{"formula": "AgCu2Sn", "sg": "P21/m", "case": "neutral Ag vacancy, 32-atom cell, from the pure elements", "xc": "DFT (PBE)", "remark": "doubtful: it includes the strain energy of another functional's geometry", "E_form [eV]": 0.29}
{"formula": "WVO4(100) slab", "sg": "Cmmm", "case": "slab thickness = 13.2 Å", "xc": "DFT (PBEsol)", "remark": "not the ground state", "density of electronic states g(E) within roughly 0.2 eV on either side of the Fermi level [states/eV per atom]": 0.405, "spin polarization ratio near the Fermi energy [%]": 19.87, "largest local spin magnetic moment μ_spin [Bohr magnetons]": 1.144}
{"formula": "BaAg2HfO4", "sg": "C2/m", "xc": "MACE-MPA-0 (machine-learned potential)", "lowest zone-center optical phonon frequency (negative if imaginary) [cm^-1]": 53.17}
{"formula": "Al2SeS", "sg": "P-6m2", "case": "neutral S vacancy, under +1.5% of biaxial strain in the (0001) plane (on the ordered crystal's own axes), 32-atom cell", "xc": "PBE+D3(BJ)", "mean outward relaxation of the nearest neighbours around the defect [Å]": -0.146, "largest host-atom relaxation distance [Å]": 0.146}
{"formula": "beta-MoNi4(110) slab", "case": "slab thickness = 8.1 Å", "xc": "MACE-MPA-0 (machine-learned potential)", "E_surf [J/m^2]": 2.77}
{"formula": "Li15Si4", "sg": "I-43d", "case": "neutral Si interstitial, 38-atom cell, Li-rich", "xc": "PBE+D4", "remark": "doubtful: it includes the strain energy of another functional's geometry", "E_form [eV]": 1.20}
{"formula": "Al3InP2As2", "sg": "P1", "xc": "r2SCAN meta-GGA", "mean atomic volume [Å³ per atom]": 22.8}
{"formula": "Sn4S3Se", "sg": "Pm", "xc": "rev-vdW-DF2", "mean interlayer distance [Å]": 11.42}
{"formula": "SiGeN2O", "sg": "Cc", "xc": "HSE06@PBE", "calculated electronic band gap [eV]": 5.42}
{"formula": "B1 barium sulfide(110) slab", "case": "slab thickness = 8.9 Å", "xc": "WC", "electron affinity (EA) [eV]": 1.84, "experimental value": "BaS (cubic, Fm-3m): electron affinity 0.84 eV (800 K)"}
{"formula": "PbSnI4", "case": "sheet", "xc": "DFT (PBE)", "electron affinity (EA) [eV]": 3.96}
{"formula": "Ru2RhNiAl4", "sg": "Cmmm", "xc": "DFT (PBEsol)", "mean atomic volume [Å³ per atom]": 12.9}
{"formula": "In2AlAs3", "sg": "I-4m2", "case": "neutral Al-on-In antisite, 30-atom cell, from the pure elements", "xc": "PET-OMat-S (machine-learned potential)", "E_form [eV]": -0.46}
{"formula": "GaAl4", "sg": "P-1", "case": "neutral B in an interstitial position (B_i), supercell size: 35 atoms", "xc": "DFT (PBEsol)", "largest host-atom relaxation distance [Å]": 0.147}
{"formula": "Ga2AlP3", "sg": "P3m1", "case": "(11-20) surface, 5.8 Å film", "xc": "DFT (PBEsol)", "mean NN distance [Å]": 2.337, "separation of the film's two opposite outermost atomic planes [Å]": 4.267, "minimum atomic pair distance r_min [Å]": 2.317}
{"formula": "WMo2", "sg": "P-3m1", "case": "(10-10) surface, 7.6 Å film", "xc": "r2SCAN meta-GGA", "density of electronic states g(E) within roughly 0.2 eV on either side of the Fermi level [states/eV per atom]": 0.767}
{"formula": "rock-salt lead telluride(001) slab", "case": "slab thickness = 12.9 Å", "xc": "vdW-DF-cx", "remark": "doubtful: it includes the strain energy of another functional's geometry", "E_surf [J/m^2]": 0.35}
{"formula": "cuprostibite (dicopper antimonide)", "case": "Pb atom occupying a Sb lattice site (Pb_Sb), 25% Pb-doped", "xc": "r2SCAN meta-GGA", "density of electronic states g(E) within roughly 0.4 eV on either side of the Fermi level [states/eV per atom]": 0.296}
{"formula": "SiC", "sg": "P3m1", "case": "(11-20) surface, 7.7 Å film", "xc": "PET-OMat-S (machine-learned potential)", "E_surf [J/m^2]": 2.67, "experimental value": "SiC (phase not stated): mean surface energy 2.8 J/m² (ceramic)"}
{"formula": "VNbS4", "sg": "P-6m2", "case": "Ti atom occupying a vanadium lattice site (Ti_V), on 1 of 4 sublattice sites", "xc": "DFT (PBEsol)", "remark": "doubtful: it includes the strain energy of another functional's geometry", "substitutional energy [eV]": -0.76}
{"formula": "HfSnS2Se2", "sg": "P2/m", "case": "isolated sheet, 2-layer", "xc": "PBE+D3(BJ)", "mean NN distance [Å]": 2.609, "vertical height h between the lowest and highest atoms [Å]": 9.214, "mean interlayer distance [Å]": 5.978}
{"formula": "tetragonal hafnia(100) slab", "case": "slab thickness = 3.6 Å", "xc": "HSE06@PBE", "calculated electronic band gap [eV]": 5.59, "experimental value": "bulk HfO2 (P21/c): band gap 5.9 eV"}
{"formula": "GaAlNP(11-20) slab", "sg": "R3m", "case": "slab thickness = 5.3 Å", "xc": "DFT (PBE)", "E_vac − E_VBM [eV]": 5.27}
{"formula": "PbSeO3", "sg": "P21/m", "case": "sheet, 1 layer", "xc": "rev-vdW-DF2", "ΔHf [eV/atom]": -1.00}
{"formula": "NbMo3S8", "sg": "P-6m2", "case": "neutral S vacancy (V_S) (site 3 of 4), supercell size: 36 atoms", "xc": "PBE+D3(BJ)", "mean outward relaxation of the nearest neighbours around the defect [Å]": 0.010, "largest host-atom relaxation distance [Å]": 0.072}
{"formula": "CoPtSi4(101) slab", "sg": "P4/mmm", "case": "slab thickness = 6.4 Å", "xc": "DFT (PBE)", "calculated electronic band gap [eV]": 0.00}
{"formula": "Ge4SSe3", "sg": "Pm", "xc": "rev-vdW-DF2", "calculated max. energy gap near EF [eV]": 0.758, "calculated HOMO-LUMO energy gap ΔEHL [eV]": 0.758, "experimental value": "GeS0.25Se0.75 (alloy, Pnma): band gap 1.27 eV (nanostructure, diffuse reflectance)"}
{"formula": "La2ScAlO6", "sg": "R-3", "xc": "r2SCAN meta-GGA", "mean atomic volume [Å³ per atom]": 12.1}
{"formula": "SnO2", "sg": "P3121", "xc": "DFT (PBEsol)", "mean atomic volume [Å³ per atom]": 16.4, "experimental value": "SnO2 (P42/mnm): volume 11.92 Å³/atom (diffraction)"}
{"formula": "Mg2CdZnS4", "sg": "R3m", "case": "neutral Mg-on-Zn antisite (Mg_Zn), supercell size: 32 atoms", "xc": "DFT-LDA", "calculated max. energy gap near EF [eV]": 1.811, "calculated HOMO-LUMO energy gap ΔEHL [eV]": 1.811}
{"formula": "NaSr2O6Cl", "sg": "Fm-3m", "case": "neutral O vacancy, 40-atom cell, from the pure elements", "xc": "DFT (PBE)", "remark": "doubtful: it includes the strain energy of another functional's geometry", "E_form [eV]": 1.06}
{"formula": "selenium (Se)", "sg": "P3121", "case": "substitutional Bi atom (Bi_Se), on 1 of 27 sublattice sites", "xc": "revPBE+D3(BJ)", "remark": "doubtful: it includes the strain energy of another functional's geometry", "substitutional energy [eV]": -0.02}